DFT results

According to PBE+D3(BJ), GaNbS2Se2 in Pm, monoclinic has a volume of 21.5 Å³ per atom.

According to PBE+U, Li2TaVO6 in R3 has a volume of 10.3 Å³ per atom.

According to PET-OMat-S (machine-learned potential), ordered LiCl0.75Br0.25 in C2/m, monoclinic has a volume of 18.0 Å³ per atom.

At the PET-OMat-S (machine-learned potential) level, t-hafnia shows a volume of 11.2 Å³ per atom. In the lab, HfO2 (P21/c) shows a volume of 11.53 Å³/atom (diffraction).